Heusler Co2MnGa (Fm-3m, no. 225) by PBEsol -> energy of formation -0.24 eV/atom; vs expt.: formation enthalpy -120 kJ/mol (powder, 298 K, high-temperature direct synthesis calorimetry)